trigonal GeSi (No. 164)
functional: DFT-LDA
total energy per atom referenced to the zinc-blende (B3) structure: 5.06 meV/atom

trigonal Bi2CaMg2 (No. 164), under 2 GPa
functional: PET-OMAD-S+D3(BJ) (machine-learned potential)
orientation-averaged phonon thermal conductivity at room temperature: 5.994 W m⁻¹ K⁻¹
lattice thermal conductivity κ_⊥ (normal to c) at room temperature: 5.683 W m⁻¹ K⁻¹
κ_ph ∥ c at room temperature: 6.615 W m⁻¹ K⁻¹
mean κ_lat of the monoisotopic crystal at room temperature: 6.017 W m⁻¹ K⁻¹
lab value: Bi2CaMg2 (P-3m1) at ambient pressure: thermal conductivity = 2.91 W/(m K) (polycrystal, 295 K, less the electrons' part, measured total less Wiedemann-Franz electronic part); Bi2CaMg2 (P-3m1) at ambient pressure: thermal conductivity = 2.9 W/(m K) (polycrystal, 302 K, less the electrons' part)

Ca2SeH2 (I4/mmm)
functional: DFT-LDA
m_h* (harmonic average over directions): 0.675 m₀

hexagonal Au2Ba (No. 191)
functional: DFT (PBEsol)
remark: without LO-TO splitting
highest phonon wavenumber at q = 0 (without LO–TO splitting): 112 cm^-1

trigonal CdI6Pb2 (No. 162)
functional: HISS+SOC
calculated minimum direct band gap: 2.760 eV

orthorhombic Hf2N2Se (No. 71)
functional: r2SCAN meta-GGA
density: 8.886 g/cc
average nearest-neighbor distance ⟨d_NN⟩: 2.249 Å
unit cell dimension a: 3.565 Å
lattice constant b: 4.106 Å
lattice constant c: 11.85 Å
min. NN distance for Hf: 2.121 Å

NiPt2 (I4/mmm)
functional: r2SCAN meta-GGA
remark: without LO-TO splitting
highest phonon wavenumber at q = 0 (without LO–TO splitting): 246 cm^-1

rhombohedral BeK4P2 (No. 166)
functional: PET-OMat-S (machine-learned potential)
atomic volume: 33 A^3/atom
lab value: volume = 32.36 Å³/atom (diffraction)

rhombohedral N2Zr3 (No. 166), uniaxial strain ∥ [1-100]: +1.2%
functional: DFT (PBEsol)
lowest zone-centre optic mode frequency (negative when imaginary): 90.22 cm^-1

trigonal CCuNb2S2 (No. 156)
functional: DFT (PBEsol)
remark: without LO-TO splitting
highest phonon wavenumber at q = 0 (without LO–TO splitting): 642 cm^-1

monoclinic Hg2PbSSeTe (No. 4)
functional: r2SCAN meta-GGA
formation enthalpy: -0.3 eV atom⁻¹

tetragonal MgO2Zn (No. 123), uniaxial strain ∥ [110]: +1%, transverse dimensions constant
functional: HSE06 hybrid DFT
calculated minimum direct band gap: 4.556 eV
lab value: MgO2Zn (alloy, P63mc): band gap = 4.5 eV (film)

rhombohedral HgSTe4Zn4 (No. 160)
functional: DFT (PBEsol)
formation enthalpy: -0.4 eV atom⁻¹

V2NbMo (P4/mmm)
functional: r2SCAN meta-GGA
density: 8.065 g/cc
average nearest-neighbor distance ⟨d_NN⟩: 2.668 Å
unit cell dimension a: 3.088 Å
lattice constant c: 6.278 Å
average of the 8 shortest interatomic distances from the Mo site: 2.646 Å

orthorhombic Cs4Li2Na2SeTe3 (No. 42)
functional: r2SCAN meta-GGA
direction-averaged optical dielectric constant: 4.018
directionally averaged long-wavelength refractive index: 2.004

cubic AlCuPdZr (No. 216)
functional: DFT (PBEsol)
average DOS within approximately ±0.2 eV of the Fermi level: 0.410 states/eV per atom
mean Fermi velocity ⟨v_F⟩: 4.358 10⁵ m/s
G_H: 36.04 GPa
Young's modulus (Voigt–Reuss–Hill average): 100.3 GPa
intraband plasma frequency ω_p (isotropic average): 3.734 eV
orientationally averaged ρλ figure of merit: 17.13 10⁻¹⁶ Ω m²

tetragonal AlBa3FO4 (No. 140)
functional: DD-r2SCANH
calculated energy gap: 6.9 eV

tetragonal AcHNaP (No. 129)
functional: DFT (PBEsol)
atomic volume: 20 A^3/atom

orthorhombic NbO3Sr (No. 74)
functional: r2SCAN meta-GGA
average DOS within approximately ±0.4 eV of the Fermi level: 0.260 states/eV per atom

tetragonal BiTi2 (No. 139), +3% biaxial (100) strain at constant perpendicular cell length
functional: r2SCAN meta-GGA
average nearest-neighbor distance ⟨d_NN⟩: 2.966 Å
d_min(Bi–first shell): 2.977 Å
longest Bi–X distance (X = first-shell neighbor): 3.088 Å

Ti2W (C2/m)
functional: vdW-DF3-opt2
average DOS within approximately ±0.2 eV of the Fermi level: 1.540 states/eV per atom

Ti4SbN2S (P-6m2)
functional: r2SCAN meta-GGA
room-temperature resistivity: 33 μΩ·cm

Zn3ScAlS6 (R3m)
functional: rVV10
G_H: 20.91 GPa
Young's modulus (Voigt–Reuss–Hill average): 56.74 GPa
C11: 90.83 GPa
C12: 48.06 GPa
C13: 53.79 GPa

cubic AlAu2Zr (No. 225)
functional: SCAN
formation enthalpy: -0.8 eV atom⁻¹